DFT results

4H-germanium, +2.25% biaxial strain in the (10-10) plane, other dimensions held / PBEsol / lowest optical phonon at the zone centre (negative if imaginary) 47.52 cm⁻¹
LiInOTe in Pmm2 / PBE / formation energy -0.93 eV per atom
calcium palladium vanadium oxide Ca2PdVO5 in P-1 / PBE+U / formation energy -2.44 eV per atom
Ba2SnTiO6 in P4/mmm / MACE-MPA-0 (machine-learned potential) / formation energy -2.76 eV per atom
Bi3SbTe6 in R3m, -1.5% biaxial strain in the (0001) plane / LDA / energy relative to the unstrained cell 3.264 meV/atom / mean in-plane stress, positive in tension -1.103 GPa
FeNiB in Ima2, +3.6% biaxial strain in the (001) plane, other dimensions held / LDA (VWN) / magnetic moment 0.72 μB per atom
CSi7 in Amm2 / PET-OMat-S (machine-learned potential) / elastic Debye temperature 646.5 K
Pb2Sn2Se3S in I4/mmm / r2SCAN / formation energy -0.54 eV per atom
ordered In0.6Ga0.4P in R3m / PBEsol / hole mass (harmonic mean over directions) 0.152 m_e
Rb2MnOF4 in Cmcm / r2SCAN / magnetic moment 0.00 μB per atom
HfNb in P21/m / vdW-DF / bulk modulus 126 GPa
B2S2Te in I4_1md, -1.2% uniaxial strain along [110] / PET-MAD-S 1.6 (machine-learned potential) / energy relative to the unstrained cell 0.956 meV/atom / uniaxial stress, positive in tension -1.604 GPa
purple gold (AuAl2) / PBEsol / density of states within about 0.2 eV of the Fermi level 0.301 states/eV per atom / mean Fermi velocity 10.96 10⁵ m/s / melting point 1210 K; vs observed: melting point = 1333 K
ordered Ge2.5Si0.5N4 in R-3m, -3.6% uniaxial strain along [1-100], other dimensions held / rSCAN (remark: doubtful) / hole mass (harmonic mean over directions) 0.984 m_e
Li3TiAl2O6 in C2/m / PET-OMat-S (machine-learned potential) / volume 8.8 Å³ per atom
titanium palladium nickel silicide TiPdNi2Si4 in Pm / LDA / shortest distance from Ti to its first shell of neighbours 2.494 Å / longest distance from Ti to its first shell of neighbours 2.954 Å
chromium aluminum boride CrAl2B6 in R-3m / PBE / density 3.911 g/cm³ / mean distance to the nearest neighbour 1.916 Å / lattice constant a 5.130 Å / lattice constant c 9.547 Å / mean distance from the Cr site to its 12 nearest neighbours 2.335 Å
Ni4OF6 in P63mc / r2SCAN / largest spin moment on one atom 1.760 μB
InAlSb2 in P3m1 / MS2 (remark: doubtful: it includes the strain energy of another functional's geometry) / formation energy -0.13 eV per atom
HfTi2CN2 in P3m1 / PET-OMAD-S (machine-learned potential) / bulk modulus 250 GPa
titanium molybdenum niobium sulfide TiMo2NbS8 in P3m1, +1% biaxial strain in the (0001) plane / GFN1-xTB (tight binding) / density of states within about 0.4 eV of the Fermi level 0.447 states/eV per atom / energy relative to the unstrained cell 2.006 meV/atom / mean in-plane stress, positive in tension 1.679 GPa
ordered Ga0.6Al0.4N in I-4m2, +1.5% uniaxial strain along [001], other dimensions held / WC / calculated smallest direct gap 2.214 eV; vs observed: Ga0.6Al0.4N (alloy, wurtzite, P63mc): band gap = 4.22 eV (film, 295 K, optical transmission)
Fe-Ni compound Fe2Ni in I4/mmm, at 4.5 GPa / PBE / volume 11.2 Å³ per atom
germanium monosulfide, 2D slab / PBEsol / ionization energy 4.60 eV